First-principles data

YTiO3 in Cc; r²SCAN+U; calculated smallest valence-to-conduction band separation at the same k-point: 1.49 eV; vs expt.: YTiO3 (Pnma): band gap 0.6 eV (single crystal, 4 K, absorption onset)
KFeTe₂ in I4̄2d, tetragonal; HSE06 hybrid DFT; calculated smallest valence-to-conduction band separation at the same k-point: 1.47 eV; calculated Eg^SOC: 1.26 eV